[DFT (PBE)] rhombohedral InAlP2 [R3m], on the lattice of GaAlP2: lowest zone-center optical phonon frequency (negative if imaginary) = 56.76 cm⁻¹
[DFT (PBE)] rhombohedral K3Au3Sb2 [R-3m]: lowest zone-center optical phonon frequency (negative if imaginary) = 27.71 cm⁻¹
[DFT (PBE)] CrCl3, free-standing 2D crystal, +3% biaxial strain in its plane: lowest zone-center optical phonon frequency (negative if imaginary) = 99.91 cm⁻¹
[SevenNet-0 (machine-learned potential)] rhombohedral Cr2FeCoO6 [R3]: lowest zone-center optical phonon frequency (negative if imaginary) = 107.6 cm⁻¹
[MACE-MPA-0 (machine-learned potential)] rhombohedral VBO3 [R-3c], on the lattice of CrBO3: lowest zone-center optical phonon frequency (negative if imaginary) = 194.8 cm⁻¹
[PET-MAD-S 1.6 (machine-learned potential)] orthorhombic PdAuSn8 [C222]: lowest zone-center optical phonon frequency (negative if imaginary) = 41.84 cm⁻¹
[PET-OMat-S (machine-learned potential)] hexagonal AgIn [P-6m2], +4.5% biaxial strain in the (0001) plane, other dimensions held: lowest zone-center optical phonon frequency (negative if imaginary) = 58.71 cm⁻¹
[DFT (LDA)] orthorhombic Si2CGe [Pmm2]: lowest zone-center optical phonon frequency (negative if imaginary) = 163.8 cm⁻¹
[PET-MAD-S 1.6 (machine-learned potential)] rhombohedral InBAsSb [R3m]: lowest zone-center optical phonon frequency (negative if imaginary) = 27.35 cm⁻¹
[SevenNet-0 (machine-learned potential)] monoclinic Mo6C5 [C2/m]: lowest zone-center optical phonon frequency (negative if imaginary) = -29.95 cm⁻¹
[DFT (r2SCAN)] NiSi2 [Fm-3m], -3% uniaxial strain along [001]: lowest zone-center optical phonon frequency (negative if imaginary) = 318.9 cm⁻¹
[GFN1-xTB (tight binding)] trigonal AsGa3N4 [P3m1]: lowest zone-center optical phonon frequency (negative if imaginary) = -84.68 cm⁻¹
[PET-MAD-S 1.6 (machine-learned potential)] trigonal SiSn [P-3m1]: lowest zone-center optical phonon frequency (negative if imaginary) = 55.87 cm⁻¹
[SevenNet-l3i5 (machine-learned potential)] orthorhombic KNaTaNbO6 [Pmmm]: lowest zone-center optical phonon frequency (negative if imaginary) = -154.4 cm⁻¹
[DFT (PBE)] trigonal ScCu2InO4 [P-3m1]: lowest zone-center optical phonon frequency (negative if imaginary) = 43.78 cm⁻¹
[rev-vdW-DF2] WMoTe4 [P-6m2]: lowest zone-center optical phonon frequency (negative if imaginary) = 23.68 cm⁻¹
[DFT (PBE)] hcp Ag: lowest zone-center optical phonon frequency (negative if imaginary) = 64.67 cm⁻¹
[DFT (PBE)] tetragonal LiAg2Al [P4/mmm], +1% biaxial strain in the (001) plane: lowest zone-center optical phonon frequency (negative if imaginary) = 80.10 cm⁻¹
[MACE-MPA-0 (machine-learned potential)] cubic Ba2ZrFeO6 [Fm-3m]: lowest zone-center optical phonon frequency (negative if imaginary) = 108.1 cm⁻¹
[PET-OMat-S (machine-learned potential)] delafossite LuAgO2 [R-3m], +1% uniaxial strain along [11-20]: lowest zone-center optical phonon frequency (negative if imaginary) = 74.43 cm⁻¹
[PET-OMAD-S (machine-learned potential)] hexagonal TeP2 [P63/mmc], on the lattice of WP2: lowest zone-center optical phonon frequency (negative if imaginary) = -114.3 cm⁻¹
[PET-MAD-S 1.6 (machine-learned potential)] GaAlNBi [Pmm2]: lowest zone-center optical phonon frequency (negative if imaginary) = 71.68 cm⁻¹
[SevenNet-l3i5 (machine-learned potential)] orthorhombic WTi3O8 [C222]: lowest zone-center optical phonon frequency (negative if imaginary) = 73.05 cm⁻¹
[EAM (force field)] cubic PtAg3 [Pm-3m]: lowest zone-center optical phonon frequency (negative if imaginary) = 103.0 cm⁻¹
[DFT (PBE)] tetragonal NaBa2LaTi4O12 [P4/mmm]: lowest zone-center optical phonon frequency (negative if imaginary) = -180.5 cm⁻¹
[SevenNet-l3i5 (machine-learned potential)] L10 NiFe [P4/mmm], at 5 GPa: lowest zone-center optical phonon frequency (negative if imaginary) = 198.8 cm⁻¹
[PET-OMat-S (machine-learned potential)] orthorhombic ZrAlB4 [Pmmm]: lowest zone-center optical phonon frequency (negative if imaginary) = 109.6 cm⁻¹
[DFT (PBE)] CuAlCr4S8 [F-43m], +0.75% biaxial strain in the (001) plane: lowest zone-center optical phonon frequency (negative if imaginary) = 117.6 cm⁻¹
[PET-OMAD-S (machine-learned potential)] orthorhombic Ti2NbMoAl12 [Pmmm]: lowest zone-center optical phonon frequency (negative if imaginary) = 138.5 cm⁻¹
[CHGNet 0.3.0+D3(BJ) (machine-learned potential)] CdI2-type HfSe2, -3% biaxial strain in the (0001) plane: lowest zone-center optical phonon frequency (negative if imaginary) = 66.04 cm⁻¹
[DFT (PBEsol)] cubic SrF2: lowest zone-center optical phonon frequency (negative if imaginary) = 217.1 cm⁻¹, relative permittivity εr (electronic contribution, averaged over directions) = 2.280; vs measured: electronic permittivity 2.07 (on a single crystal)
[PBE+D3] CsPbClBr2 [P4/mmm]: lowest zone-center optical phonon frequency (negative if imaginary) = -26.09 cm⁻¹